Relaxed structures from a DFT study of La on Bi's site in SrBi2Ta2O9 (Cmc21)

They can include metastable forms and reference structures, such as a clean host or a free molecule. Learned potentials proposed many of the starting structures, and made any amorphous part.

A periodic cell (Bi35LaO162Sr18Ta36), relaxed in r2SCAN with forces of up to 0.21 eV/Å left:
252
Lattice="12.5713 8.3291 0 12.5713 -8.3291 0 0 0 -16.6749" pbc="T T T"
La 4.817 1.447 -16.408
Bi 7.521 -1.215 -16.289
Bi 17.592 -1.215 -16.305
Bi 20.104 1.552 -16.311
Bi 7.49 4.273 -16.284
Bi 17.605 4.321 -16.303
O 2.227 0.155 -15.582
O 10.456 -2.7 -15.525
O 14.696 -2.689 -15.53
O 23.023 0.078 -15.521
O 10.45 2.857 -15.52
O 14.675 2.87 -15.532
O 10.873 -5.499 -15.401
O 14.263 -5.486 -15.392
O 10.866 0.056 -15.402
O 14.264 0.061 -15.397
O 10.879 5.608 -15.404
O 14.294 5.639 -15.381
O 6.304 -2.714 -15.108
O 18.819 -2.69 -15.109
O 6.221 0.025 -15.073
O 18.865 0.087 -15.109
O 6.298 2.866 -15.063
O 18.832 2.858 -15.118
O 12.581 -7.207 -14.112
O 12.568 -1.633 -14.094
O 8.617 -1.028 -14.133
O 16.512 -0.999 -14.106
O 3.932 1.778 -14.086
O 21.19 1.767 -14.116
O 12.574 3.93 -14.093
O 16.524 4.521 -14.117
O 8.623 4.561 -14.11
Ta 10.463 -6.928 -14.015
Ta 14.657 -6.92 -13.993
Sr 12.564 -4.148 -13.985
Ta 10.463 -1.373 -14.014
Ta 14.666 -1.374 -14.009
Sr 12.563 1.402 -13.989
Ta 10.465 4.181 -14.015
Ta 14.675 4.174 -14.005
Sr 12.556 6.936 -13.975
Bi 17.605 -4.35 -13.559
Bi 7.481 1.23 -13.571
Bi 7.536 -4.342 -13.529
Bi 5.035 -1.563 -13.532
Bi 20.106 -1.575 -13.534
Bi 17.591 1.206 -13.524
O 2.104 -0.101 -12.767
O 10.453 -2.857 -12.745
O 14.675 -2.86 -12.743
O 23.031 -0.075 -12.74
O 10.459 2.702 -12.742
O 14.683 2.691 -12.746
O 10.883 -5.612 -12.627
O 14.247 -5.61 -12.609
O 10.865 -0.056 -12.622
O 14.258 -0.058 -12.619
O 10.873 5.499 -12.621
O 14.273 5.49 -12.612
O 6.309 -2.863 -12.331
O 18.841 -2.877 -12.334
O 6.24 -0.082 -12.321
O 18.866 -0.097 -12.331
O 6.285 2.681 -12.317
O 18.834 2.684 -12.335
O 8.622 -4.56 -11.343
O 16.506 -4.559 -11.298
O 12.559 -3.918 -11.298
O 3.944 -1.772 -11.311
O 21.191 -1.775 -11.338
O 8.611 1.008 -11.328
O 16.509 0.997 -11.335
O 12.567 1.631 -11.304
O 12.567 7.184 -11.302
Sr 12.56 -6.952 -11.197
Ta 10.469 -4.176 -11.233
Ta 14.671 -4.173 -11.227
Sr 12.562 -1.396 -11.208
Ta 10.451 1.376 -11.238
Ta 14.661 1.375 -11.231
Sr 12.564 4.153 -11.208
Ta 10.465 6.928 -11.233
Ta 14.671 6.927 -11.229
Bi 7.535 -1.191 -10.758
Bi 17.597 -1.215 -10.754
Bi 5.014 1.571 -10.755
Bi 20.104 1.565 -10.751
Bi 7.531 4.334 -10.756
Bi 17.597 4.35 -10.75
O 10.441 -2.7 -9.961
O 14.676 -2.692 -9.963
O 2.111 0.09 -9.973
O 23.019 0.077 -9.96
O 10.449 2.854 -9.961
O 14.683 2.859 -9.966
O 10.865 -5.501 -9.842
O 14.252 -5.495 -9.835
O 10.864 0.054 -9.844
O 14.259 0.057 -9.838
O 10.869 5.607 -9.841
O 14.26 5.61 -9.838
O 6.299 -2.678 -9.556
O 18.838 -2.685 -9.555
O 18.864 0.091 -9.553
O 18.836 2.872 -9.554
O 6.262 0.098 -9.546
O 6.292 2.869 -9.547
O 16.512 -1.001 -8.553
O 21.185 1.773 -8.553
O 16.514 4.554 -8.555
O 12.563 -7.188 -8.523
Ta 10.462 -6.927 -8.452
Ta 14.664 -6.922 -8.454
O 12.562 -1.631 -8.525
Ta 10.461 -1.371 -8.455
Ta 14.664 -1.37 -8.455
O 8.613 -0.997 -8.547
O 3.939 1.78 -8.54
O 12.566 3.92 -8.525
Ta 10.464 4.179 -8.455
Ta 14.666 4.179 -8.454
O 8.617 4.552 -8.549
Sr 12.562 -4.151 -8.431
Sr 12.56 1.4 -8.434
Sr 12.566 6.952 -8.43
Bi 7.537 -4.339 -7.975
Bi 17.59 -4.338 -7.978
Bi 5.027 -1.563 -7.976
Bi 20.107 -1.567 -7.975
Bi 7.535 1.215 -7.976
Bi 17.598 1.208 -7.972
O 10.451 -2.854 -7.182
O 14.68 -2.856 -7.187
O 2.11 -0.082 -7.189
O 23.021 -0.078 -7.18
O 10.449 2.7 -7.181
O 14.684 2.696 -7.186
O 10.868 -5.606 -7.064
O 14.259 -5.607 -7.059
O 10.867 -0.052 -7.061
O 14.259 -0.055 -7.06
O 10.872 5.499 -7.062
O 14.265 5.497 -7.06
O 6.298 -2.866 -6.781
O 18.839 -2.873 -6.775
O 6.256 -0.079 -6.767
O 18.867 -0.094 -6.772
O 6.284 2.678 -6.777
O 18.838 2.686 -6.773
O 8.617 -4.552 -5.776
O 16.516 -4.548 -5.778
O 3.946 -1.776 -5.776
O 21.191 -1.78 -5.776
O 8.616 1.007 -5.77
O 16.512 0.999 -5.775
Sr 12.566 -6.948 -5.653
Ta 10.463 -4.176 -5.675
Ta 14.67 -4.17 -5.68
O 12.568 -3.924 -5.741
Sr 12.562 -1.397 -5.651
Ta 10.465 1.379 -5.673
Ta 14.665 1.377 -5.677
O 12.566 1.635 -5.747
Sr 12.568 4.158 -5.651
Ta 10.467 6.929 -5.674
Ta 14.671 6.931 -5.677
O 12.569 7.187 -5.743
Bi 7.543 -1.201 -5.19
Bi 17.598 -1.209 -5.187
Bi 5.037 1.563 -5.212
Bi 20.108 1.562 -5.188
Bi 7.54 4.349 -5.197
Bi 17.606 4.334 -5.208
O 10.451 -2.699 -4.404
O 14.681 -2.692 -4.409
O 2.126 0.087 -4.411
O 23.018 0.078 -4.403
O 10.459 2.858 -4.399
O 14.684 2.859 -4.408
O 10.869 -5.5 -4.285
O 14.284 -5.495 -4.279
O 10.867 0.055 -4.283
O 14.259 0.059 -4.282
O 10.875 5.608 -4.282
O 14.267 5.613 -4.279
O 6.303 -2.689 -4.006
O 18.841 -2.689 -3.99
O 6.263 0.093 -3.996
O 18.864 0.095 -3.991
O 6.289 2.869 -4.009
O 18.839 2.869 -3.995
O 12.569 -7.188 -2.978
O 12.564 -1.629 -2.966
O 8.612 -1.011 -3.005
O 16.513 -1 -2.996
O 21.19 1.771 -2.992
O 12.575 3.929 -2.959
O 16.522 4.546 -3.004
O 8.623 4.556 -2.996
Ta 10.468 -6.928 -2.896
Ta 14.666 -6.921 -2.9
Sr 12.564 -4.15 -2.88
Ta 10.458 -1.373 -2.896
Ta 14.663 -1.369 -2.898
Sr 12.563 1.402 -2.871
O 3.952 1.762 -2.901
Ta 10.469 4.184 -2.892
Ta 14.673 4.177 -2.899
Sr 12.575 6.954 -2.871
Bi 7.538 -4.341 -2.411
Bi 17.603 -4.318 -2.432
Bi 5.031 -1.582 -2.44
Bi 20.111 -1.568 -2.387
Bi 7.508 1.235 -2.399
Bi 17.592 1.214 -2.41
O 10.449 -2.856 -1.626
O 14.678 -2.854 -1.631
O 2.122 -0.072 -1.63
O 23.043 -0.076 -1.622
O 10.448 2.701 -1.624
O 14.683 2.699 -1.629
O 10.873 -5.604 -1.507
O 14.242 -5.612 -1.5
O 10.857 -0.052 -1.504
O 14.262 -0.052 -1.504
O 10.887 5.507 -1.502
O 14.296 5.504 -1.495
O 6.291 -2.871 -1.222
O 18.818 -2.855 -1.201
O 6.223 -0.077 -1.217
O 18.863 -0.084 -1.208
O 6.283 2.714 -1.244
O 18.834 2.687 -1.213
O 8.616 -4.552 -0.218
O 16.485 -4.607 -0.242
O 12.568 -3.916 -0.19
O 21.192 -1.752 -0.226
O 3.973 -1.694 -0.21
O 8.603 1.015 -0.206
O 16.512 1.012 -0.218
O 12.563 1.634 -0.192
O 12.596 7.202 -0.164
Sr 12.562 -6.944 -0.095
Ta 10.462 -4.176 -0.118
Ta 14.648 -4.167 -0.12
Ta 2.104 -1.395 -0.115
Sr 12.562 -1.388 -0.095
Ta 10.455 1.379 -0.116
Ta 14.663 1.379 -0.115
Sr 12.578 4.158 -0.09
Ta 10.458 6.928 -0.115

A periodic cell (Bi35LaO162Sr18Ta36, charge +2), relaxed in r2SCAN:
252
Lattice="12.5713 8.3291 0 12.5713 -8.3291 0 0 0 -16.6749" pbc="T T T"
La 4.549 1.178 -16.552
O 6.308 2.785 -16.353
Bi 7.754 4.579 -16.369
Bi 7.484 -1.224 -16.29
Bi 17.6 -1.24 -16.284
Bi 20.104 1.518 -16.315
Bi 17.62 4.265 -16.313
O 2.212 0.168 -15.604
O 10.407 -2.704 -15.516
O 14.691 -2.687 -15.547
O 23.047 0.089 -15.516
O 10.432 2.844 -15.527
O 14.669 2.866 -15.535
O 10.861 -5.5 -15.398
O 14.226 -5.481 -15.397
O 10.864 0.046 -15.4
O 14.261 0.058 -15.397
O 10.828 5.602 -15.416
O 14.317 5.634 -15.38
O 6.286 -2.751 -15.095
O 18.895 -2.712 -15.133
O 6.167 0.018 -15.098
O 18.867 0.067 -15.097
O 18.824 2.834 -15.127
O 3.928 1.813 -14.208
O 12.584 -7.206 -14.092
O 12.557 -1.644 -14.101
O 8.61 -0.988 -14.069
O 16.52 -1.034 -14.112
O 21.183 1.749 -14.122
O 12.554 3.943 -14.112
O 8.604 4.531 -14.127
O 16.523 4.49 -14.079
Ta 10.457 -6.929 -14.006
Ta 14.657 -6.921 -13.999
Sr 12.549 -4.157 -13.993
Ta 10.475 -1.383 -14.014
Ta 14.664 -1.38 -14.019
Sr 12.562 1.401 -13.994
Ta 10.465 4.166 -14.013
Ta 14.676 4.163 -14.004
Sr 12.548 6.93 -13.975
Bi 7.515 -4.35 -13.542
Bi 5.022 -1.595 -13.537
Bi 20.084 -1.572 -13.497
Bi 7.555 1.09 -13.506
Bi 17.583 1.204 -13.516
Bi 17.469 -4.31 -13.351
O 14.675 -2.873 -12.771
O 2.137 -0.106 -12.777
O 10.46 -2.861 -12.735
O 23.015 -0.079 -12.738
O 10.468 2.694 -12.75
O 14.639 2.68 -12.748
O 10.875 -5.605 -12.62
O 14.268 -5.618 -12.612
O 10.882 -0.061 -12.629
O 14.26 -0.067 -12.619
O 10.847 5.496 -12.627
O 14.264 5.484 -12.617
O 6.261 2.657 -12.44
O 6.304 -2.883 -12.319
O 18.78 -2.85 -12.295
O 6.261 -0.136 -12.304
O 18.852 -0.094 -12.31
O 18.828 2.672 -12.339
O 16.509 -4.495 -11.399
O 8.609 0.989 -11.438
O 8.6 -4.544 -11.322
O 12.589 -3.914 -11.306
O 3.941 -1.787 -11.297
O 21.178 -1.786 -11.312
O 16.508 1.017 -11.334
O 12.543 1.615 -11.293
O 12.56 7.176 -11.321
Sr 12.558 -6.966 -11.204
Ta 10.433 -4.187 -11.231
Ta 14.601 -4.16 -11.219
Sr 12.548 -1.387 -11.205
Ta 10.467 1.37 -11.241
Ta 14.661 1.367 -11.231
Sr 12.556 4.15 -11.213
Ta 10.459 6.921 -11.231
Ta 14.668 6.919 -11.236
Bi 17.583 4.322 -10.754
Bi 7.525 -1.276 -10.73
Bi 17.587 -1.23 -10.726
Bi 5.046 1.509 -10.715
Bi 20.088 1.536 -10.749
Bi 7.552 4.342 -10.707
O 10.445 -2.711 -9.959
O 14.695 -2.681 -9.975
O 2.095 0.086 -9.984
O 23.026 0.071 -9.959
O 10.415 2.844 -9.97
O 14.665 2.856 -9.971
O 10.874 -5.502 -9.85
O 14.291 -5.488 -9.838
O 10.821 0.045 -9.847
O 14.258 0.055 -9.837
O 10.869 5.599 -9.848
O 14.25 5.606 -9.838
O 6.302 2.85 -9.561
O 18.825 2.849 -9.554
O 6.284 -2.712 -9.546
O 18.83 -2.691 -9.534
O 6.271 0.067 -9.548
O 18.865 0.079 -9.538
O 3.952 1.736 -8.569
O 21.186 1.772 -8.558
O 8.607 4.547 -8.584
O 12.57 -7.178 -8.528
O 12.558 -1.631 -8.539
Ta 14.658 -1.372 -8.45
O 8.601 -1.028 -8.516
O 16.508 -1.004 -8.524
Ta 2.097 1.388 -8.452
Ta 23.031 1.396 -8.455
O 12.545 3.909 -8.532
Ta 10.465 4.171 -8.455
Ta 14.657 4.176 -8.457
O 16.506 4.54 -8.546
Sr 12.555 -4.162 -8.416
Ta 10.455 -1.382 -8.449
Sr 12.548 1.391 -8.435
Sr 12.557 6.95 -8.429
Bi 7.537 -4.362 -7.988
Bi 4.997 -1.585 -7.963
Bi 20.099 -1.579 -7.955
Bi 17.589 1.206 -7.974
Bi 17.596 -4.361 -7.934
Bi 7.538 1.191 -7.94
O 10.46 -2.862 -7.179
O 14.664 -2.865 -7.198
O 2.111 -0.092 -7.191
O 23.016 -0.079 -7.178
O 10.428 2.695 -7.185
O 14.666 2.69 -7.19
O 10.863 -5.609 -7.067
O 14.278 -5.614 -7.064
O 10.863 -0.058 -7.067
O 14.246 -0.06 -7.059
O 10.852 5.497 -7.068
O 14.249 5.489 -7.062
O 6.297 -2.875 -6.775
O 18.831 -2.884 -6.761
O 6.248 -0.112 -6.762
O 18.857 -0.096 -6.764
O 18.832 2.68 -6.773
O 6.281 2.646 -6.733
O 8.605 -4.561 -5.783
O 16.522 -4.533 -5.776
O 3.938 -1.797 -5.787
O 8.61 0.987 -5.778
O 16.503 1.003 -5.772
O 12.552 1.632 -5.751
Sr 12.563 -6.949 -5.659
Ta 10.449 -4.185 -5.678
Ta 14.669 -4.173 -5.681
O 12.564 -3.941 -5.728
O 21.181 -1.803 -5.743
Sr 12.553 -1.409 -5.657
Ta 10.461 1.372 -5.674
Ta 14.653 1.37 -5.684
Sr 12.556 4.155 -5.655
Ta 10.456 6.922 -5.671
Ta 14.664 6.923 -5.673
O 12.566 7.186 -5.737
Bi 7.524 -1.256 -5.259
Bi 17.571 -1.214 -5.221
Bi 20.105 1.552 -5.191
Bi 17.605 4.292 -5.221
Bi 5.048 1.569 -5.127
Bi 7.527 4.335 -5.134
O 10.42 -2.704 -4.404
O 14.68 -2.688 -4.42
O 2.14 0.079 -4.405
O 22.994 0.067 -4.401
O 10.449 2.853 -4.398
O 14.664 2.855 -4.409
O 10.846 -5.506 -4.287
O 14.306 -5.498 -4.281
O 10.858 0.05 -4.289
O 14.248 0.055 -4.285
O 10.882 5.601 -4.286
O 14.264 5.606 -4.276
O 6.313 -2.724 -4.023
O 18.812 -2.662 -3.996
O 6.29 0.05 -4.016
O 18.85 0.073 -3.991
O 18.828 2.841 -3.993
O 6.261 2.878 -3.888
O 12.552 -7.191 -3.017
O 12.545 -1.643 -2.982
O 8.621 -0.966 -2.954
O 16.51 -1.016 -2.987
O 21.172 1.743 -2.98
O 16.52 4.523 -3.01
O 8.621 4.581 -3.013
Ta 10.462 -6.927 -2.903
Ta 14.639 -6.923 -2.898
Sr 12.551 -4.163 -2.89
Ta 10.49 -1.387 -2.894
Ta 14.663 -1.372 -2.903
Sr 12.557 1.406 -2.88
O 12.569 3.939 -2.938
Ta 10.46 4.182 -2.896
Ta 14.667 4.16 -2.91
Sr 12.565 6.948 -2.886
O 3.934 1.752 -2.786
Bi 5.027 -1.636 -2.496
Bi 20.065 -1.491 -2.497
Bi 7.535 -4.371 -2.405
Bi 17.53 -4.274 -2.366
Bi 7.639 1.041 -2.426
Bi 17.56 1.204 -2.404
O 10.427 -2.859 -1.625
O 14.653 -2.86 -1.647
O 2.063 -0.058 -1.618
O 23.069 -0.069 -1.621
O 10.431 2.699 -1.625
O 14.682 2.693 -1.63
O 10.86 -5.607 -1.51
O 14.166 -5.618 -1.51
O 10.899 -0.054 -1.518
O 14.251 -0.054 -1.511
O 10.851 5.509 -1.496
O 14.312 5.503 -1.492
O 6.247 -0.137 -1.261
O 6.265 -2.9 -1.224
O 18.874 -2.865 -1.238
O 18.844 -0.095 -1.22
O 18.81 2.675 -1.199
O 6.24 2.632 -1.141
O 16.414 -4.665 -0.333
O 8.641 0.908 -0.269
O 8.599 -4.577 -0.222
O 12.534 -3.904 -0.186
O 21.181 -1.66 -0.197
O 3.978 -1.535 -0.224
O 16.508 0.992 -0.218
O 12.559 1.632 -0.189
Sr 12.547 -6.953 -0.087
Ta 10.442 -4.183 -0.116
Ta 14.606 -4.178 -0.126
Sr 12.563 -1.394 -0.094
Ta 23.063 -1.375 -0.118
Ta 10.471 1.366 -0.121
Ta 14.66 1.371 -0.118
Sr 12.56 4.152 -0.096
Ta 14.658 6.909 -0.122
O 12.581 7.179 -0.147

A periodic cell (Bi35LaO162Sr18Ta36, charge +4), relaxed in r2SCAN:
252
Lattice="12.5713 8.3291 0 12.5713 -8.3291 0 0 0 -16.6749" pbc="T T T"
La 4.478 0.867 -16.459
O 5.121 3.392 -16.469
Bi 7.661 4.597 -16.388
Bi 7.524 -1.231 -16.261
Bi 17.549 -1.21 -16.294
Bi 20.071 1.511 -16.312
Bi 17.613 4.292 -16.297
O 2.176 0.126 -15.586
O 10.465 -2.722 -15.519
O 14.619 -2.657 -15.54
O 23.03 0.06 -15.521
O 10.459 2.843 -15.533
O 14.681 2.864 -15.533
O 10.875 -5.496 -15.417
O 14.377 -5.468 -15.406
O 10.849 0.04 -15.402
O 14.268 0.065 -15.386
O 10.916 5.598 -15.42
O 14.264 5.611 -15.385
O 18.865 -2.669 -15.162
O 6.299 -2.735 -15.093
O 6.224 0.065 -15.13
O 18.846 0.085 -15.098
O 18.81 2.839 -15.115
O 3.95 1.686 -14.178
O 8.629 4.577 -14.23
O 12.597 -7.172 -14.14
O 12.552 -1.632 -14.076
O 8.606 -1.022 -14.1
O 16.518 -1.048 -14.145
O 21.194 1.75 -14.125
O 12.558 3.912 -14.081
O 16.512 4.525 -14.085
Ta 10.463 -6.931 -14.019
Sr 12.552 -4.163 -13.97
Ta 10.484 -1.393 -14.009
Ta 14.66 -1.372 -14.003
Ta 2.096 1.381 -13.974
Sr 12.556 1.388 -13.993
Ta 14.663 4.149 -13.993
Ta 10.475 4.166 -14.022
Sr 12.555 6.94 -13.952
Bi 7.525 -4.362 -13.537
Bi 5.004 -1.634 -13.479
Bi 20.073 -1.548 -13.509
Bi 7.585 1.073 -13.451
Bi 17.579 1.217 -13.513
Bi 17.472 -4.31 -13.312
O 14.693 -2.88 -12.77
O 2.103 -0.118 -12.757
O 10.421 2.698 -12.75
O 10.458 -2.871 -12.735
O 23.052 -0.071 -12.74
O 14.67 2.67 -12.745
O 10.883 -5.612 -12.628
O 14.286 -5.624 -12.613
O 10.857 -0.065 -12.629
O 14.265 -0.069 -12.607
O 10.838 5.495 -12.631
O 14.261 5.476 -12.613
O 6.279 2.652 -12.432
O 6.298 -2.915 -12.307
O 18.786 -2.858 -12.313
O 6.274 -0.158 -12.293
O 18.843 -0.096 -12.318
O 18.834 2.659 -12.336
O 16.521 -4.495 -11.387
O 8.606 0.975 -11.404
O 8.606 -4.561 -11.322
O 12.598 -3.923 -11.317
O 3.941 -1.798 -11.324
O 21.171 -1.766 -11.329
O 16.512 1.008 -11.304
O 12.536 1.616 -11.31
O 12.563 7.158 -11.302
Sr 12.56 -6.976 -11.193
Ta 10.438 -4.198 -11.231
Ta 14.601 -4.163 -11.211
Sr 12.544 -1.39 -11.2
Ta 10.473 1.371 -11.234
Ta 14.666 1.361 -11.222
Sr 12.551 4.149 -11.21
Ta 10.456 6.92 -11.231
Ta 14.659 6.903 -11.22
Bi 20.108 1.53 -10.759
Bi 7.544 -1.29 -10.714
Bi 17.576 -1.218 -10.724
Bi 5.045 1.493 -10.711
Bi 7.563 4.345 -10.71
Bi 17.582 4.298 -10.739
O 10.454 -2.722 -9.96
O 14.696 -2.688 -9.972
O 2.107 0.073 -9.975
O 23.027 0.067 -9.957
O 10.415 2.841 -9.966
O 14.658 2.85 -9.969
O 10.884 -5.509 -9.851
O 10.852 5.593 -9.851
O 14.298 -5.497 -9.837
O 10.829 0.04 -9.845
O 14.251 0.049 -9.833
O 14.261 5.593 -9.833
O 18.837 2.837 -9.554
O 6.308 2.851 -9.574
O 6.283 -2.721 -9.542
O 18.835 -2.693 -9.539
O 6.275 0.06 -9.547
O 18.872 0.076 -9.545
O 3.965 1.731 -8.581
O 21.191 1.773 -8.561
O 8.603 4.54 -8.577
O 12.579 -7.183 -8.519
O 12.562 -1.646 -8.53
O 8.606 -1.045 -8.524
O 16.511 -1.002 -8.536
Ta 23.036 1.393 -8.454
O 12.545 3.91 -8.526
Ta 10.465 4.166 -8.453
Ta 14.663 4.161 -8.455
O 16.514 4.517 -8.543
Sr 12.562 -4.174 -8.407
Ta 10.463 -1.394 -8.449
Ta 14.661 -1.381 -8.447
Ta 2.109 1.379 -8.448
Sr 12.549 1.386 -8.432
Sr 12.557 6.941 -8.433
Bi 7.552 -4.362 -7.995
Bi 17.628 -4.358 -7.956
Bi 5.008 -1.582 -7.977
Bi 20.12 -1.565 -7.991
Bi 7.56 1.195 -7.965
Bi 17.597 1.228 -8.014
O 10.453 -2.866 -7.167
O 14.678 -2.87 -7.185
O 2.128 -0.095 -7.185
O 23.01 -0.078 -7.172
O 10.435 2.688 -7.179
O 14.676 2.675 -7.189
O 10.862 -5.614 -7.064
O 14.3 -5.62 -7.057
O 10.867 -0.066 -7.068
O 14.252 -0.073 -7.057
O 10.841 5.493 -7.069
O 14.262 5.48 -7.064
O 6.305 -2.875 -6.776
O 18.855 -2.864 -6.785
O 6.287 -0.132 -6.797
O 18.874 -0.077 -6.797
O 6.335 2.679 -6.766
O 18.833 2.686 -6.783
O 8.607 -4.574 -5.776
O 3.949 -1.792 -5.766
O 8.617 0.972 -5.774
O 16.514 0.975 -5.782
O 12.563 7.168 -5.769
Sr 12.568 -6.959 -5.659
O 16.534 -4.534 -5.712
Ta 10.455 -4.196 -5.674
Ta 14.675 -4.186 -5.676
O 12.558 -3.946 -5.727
O 21.19 -1.797 -5.728
Sr 12.562 -1.42 -5.661
Ta 10.467 1.357 -5.677
Ta 14.658 1.356 -5.691
O 12.57 1.613 -5.746
Sr 12.559 4.141 -5.666
Ta 10.476 6.92 -5.674
Ta 14.669 6.902 -5.686
Bi 7.537 -1.267 -5.312
Bi 17.576 -1.161 -5.302
Bi 17.597 4.283 -5.256
Bi 5.04 1.561 -5.153
Bi 20.115 1.561 -5.22
Bi 7.589 4.344 -5.236
O 10.411 -2.723 -4.381
O 14.655 -2.711 -4.399
O 2.058 0.043 -4.393
O 23.064 0.058 -4.376
O 10.464 2.834 -4.399
O 14.694 2.837 -4.413
O 10.856 -5.524 -4.281
O 14.265 -5.507 -4.276
O 10.872 0.029 -4.29
O 14.27 0.036 -4.281
O 10.903 5.591 -4.298
O 14.265 5.588 -4.288
O 18.839 -2.673 -4.059
O 6.316 -2.738 -4.036
O 6.304 0.032 -4.046
O 18.866 0.055 -4.018
O 18.822 2.833 -4.007
O 6.279 2.925 -3.939
O 3.961 1.697 -3.079
O 16.541 -1.077 -2.997
O 21.173 1.74 -2.995
O 12.59 3.916 -2.956
O 16.524 4.529 -3.025
O 8.646 4.593 -3.049
O 12.58 -7.148 -2.883
Sr 12.556 -4.179 -2.918
O 12.54 -1.652 -2.948
Ta 10.515 -1.395 -2.892
Ta 14.692 -1.37 -2.905
O 8.628 -0.916 -2.932
Ta 2.114 1.384 -2.922
Sr 12.569 1.392 -2.878
Ta 23.02 1.398 -2.892
Ta 14.67 4.138 -2.93
Ta 10.472 4.175 -2.908
Sr 12.575 6.957 -2.92
Bi 17.568 -4.079 -2.714
Bi 20.106 -1.485 -2.556
Bi 5.023 -1.677 -2.546
Bi 7.622 0.963 -2.453
Bi 7.489 -4.369 -2.444
Bi 17.586 1.187 -2.407
O 10.439 -2.861 -1.601
O 14.702 -2.864 -1.638
O 22.994 -0.082 -1.607
O 2.185 -0.044 -1.588
O 10.447 2.702 -1.622
O 14.693 2.692 -1.625
O 10.834 -5.589 -1.494
O 14.445 -5.612 -1.459
O 10.883 -0.053 -1.515
O 14.281 -0.067 -1.508
O 10.898 5.502 -1.513
O 14.314 5.501 -1.508
O 18.911 -2.899 -1.39
O 6.221 -0.142 -1.27
O 6.246 -2.911 -1.248
O 18.885 -0.108 -1.23
O 18.806 2.664 -1.209
O 5.612 2.713 -1.006
O 8.618 0.942 -0.26
O 8.546 -4.531 -0.164
O 16.659 -4.035 -0.195
O 12.601 -3.94 -0.21
O 21.204 -1.862 -0.181
O 16.521 0.988 -0.215
O 12.572 1.599 -0.194
O 12.575 7.207 -0.204
Sr 12.578 -6.941 -0.111
Ta 10.359 -4.196 -0.116
Ta 14.502 -4.13 -0.117
O 3.964 -1.581 -0.14
Sr 12.548 -1.356 -0.086
Ta 10.458 1.366 -0.124
Ta 14.668 1.37 -0.114
Sr 12.57 4.104 -0.108
Ta 10.525 6.924 -0.122
Ta 14.626 6.861 -0.128
